{"formula": "tetragonal Ga4P2AsSb", "sg": "#115", "xc": "DFT (r2SCAN)", "volume [Å³ per atom]": 22.8}
{"formula": "Hf3Sn", "sg": "P63/mmc", "xc": "DFT (r2SCAN)", "volume [Å³ per atom]": 21.5}
{"formula": "hexagonal YHfB4", "sg": "#191", "case": "1 + 1 superlattice", "xc": "DFT-PBEsol", "volume [Å³ per atom]": 10.7}
{"formula": "CuAg4Sn", "sg": "C2/m", "xc": "AM05", "volume [Å³ per atom]": 17.0}
{"formula": "Ti2SO2", "sg": "C2", "xc": "DFT-PBEsol", "volume [Å³ per atom]": 12.5}
{"formula": "tetragonal HfV3P2", "sg": "#107", "case": "-0.75% biaxial strain in the (110) plane", "xc": "PET-OMAD-S (machine-learned potential)", "volume [Å³ per atom]": 13.5}
{"formula": "tetragonal HfZrMoRh", "sg": "#99", "case": "at 3 GPa", "xc": "PET-OMat-S (machine-learned potential)", "volume [Å³ per atom]": 17.7}
{"formula": "hexagonal FeGe", "sg": "#191", "case": "+3% biaxial strain in the (10-10) plane", "xc": "MACE-MPA-0 (machine-learned potential)", "volume [Å³ per atom]": 14.8, "expt.": "unstrained FeGe (P213): volume 12.89 Å³/atom (diffraction)"}
{"formula": "tetragonal Sc2PtO2", "sg": "#139", "xc": "DFT (r2SCAN)", "volume [Å³ per atom]": 14.3}
{"formula": "Pt3Zn2Sb", "sg": "P-3m1", "xc": "SevenNet-l3i5 (machine-learned potential)", "volume [Å³ per atom]": 16.6}
{"formula": "Hg2SSe", "sg": "P63mc", "xc": "DFT-PBEsol", "volume [Å³ per atom]": 27.1}
{"formula": "orthorhombic CaAg3Ga2", "sg": "#65", "xc": "DFT-PBEsol", "volume [Å³ per atom]": 19.0}
{"formula": "tetragonal NaAgAl2S4", "sg": "#82", "case": "-2% biaxial strain in the (001) plane", "xc": "DFT-PBEsol", "volume [Å³ per atom]": 21.4}
{"formula": "WPd2", "sg": "Immm", "case": "+2% biaxial strain in the (001) plane", "xc": "r2SCAN-L", "volume [Å³ per atom]": 15.5}
{"formula": "monoclinic Li2ZnSnS2Se2", "sg": "#5", "xc": "DFT-PBEsol", "volume [Å³ per atom]": 22.3}
{"formula": "Rh", "sg": "R-3m", "xc": "PET-OMAD-S (machine-learned potential)", "volume [Å³ per atom]": 13.5, "expt.": "Rh (Fm-3m): volume 13.75 Å³/atom (diffraction)"}
{"formula": "orthorhombic ZrRh", "sg": "#62", "xc": "r2SCAN+SOC", "volume [Å³ per atom]": 18.1, "expt.": "volume 19.66 Å³/atom (diffraction)"}
{"formula": "tetragonal Pb4CdSe5", "sg": "#87", "xc": "BEEF-vdW", "volume [Å³ per atom]": 29.7}
{"formula": "trigonal InAl3P3Sb", "sg": "#156", "xc": "rVV10", "volume [Å³ per atom]": 24.6}
{"formula": "hexagonal Nb3CoAl3Ge2", "sg": "#189", "xc": "HSE12", "volume [Å³ per atom]": 14.9}
{"formula": "hexagonal LiBa2AgP2", "sg": "#187", "xc": "DFT (LDA)", "volume [Å³ per atom]": 24.3}
{"formula": "rock-salt PbSe", "sg": "#225", "xc": "rev-vdW-DF2", "volume [Å³ per atom]": 29.3, "expt.": "volume 28.67 Å³/atom (298 K, diffraction)"}
{"formula": "monoclinic GaBP2", "sg": "#8", "xc": "DFT (r2SCAN)", "volume [Å³ per atom]": 15.7}
{"formula": "rhombohedral ZrAs", "sg": "#160", "xc": "DFT-PBEsol", "volume [Å³ per atom]": 19.9, "expt.": "ZrAs (P63/mmc): volume 20.16 Å³/atom (diffraction)"}
{"formula": "hexagonal NbAs", "sg": "#187", "xc": "HSE12", "volume [Å³ per atom]": 17.2, "expt.": "NbAs (I41md): volume 17.39 Å³/atom (diffraction)"}
{"formula": "BaPdZnAs2", "sg": "I-4m2", "xc": "SevenNet-l3i5 (machine-learned potential)", "volume [Å³ per atom]": 22.6}
{"formula": "rhombohedral MgCd3Se4", "sg": "#160", "xc": "MS1", "volume [Å³ per atom]": 28.5}
{"formula": "MgTi4AlC2", "sg": "P-6m2", "xc": "hybrid DFT (HSE06)", "volume [Å³ per atom]": 14.5}
{"formula": "orthorhombic Ru", "sg": "#42", "xc": "DFT (r2SCAN)", "volume [Å³ per atom]": 13.7, "expt.": "Ru (P63/mmc): volume 13.57 Å³/atom (diffraction)"}
{"formula": "Zn4HgO5", "sg": "I4/m", "xc": "mBEEF", "volume [Å³ per atom]": 10.9}
{"formula": "rhombohedral Cs3Na3As2", "sg": "#166", "xc": "OFR2", "volume [Å³ per atom]": 39.4}
{"formula": "tetragonal La4Fe2Zn2BC", "sg": "#139", "xc": "DFT-PBEsol", "volume [Å³ per atom]": 20.8}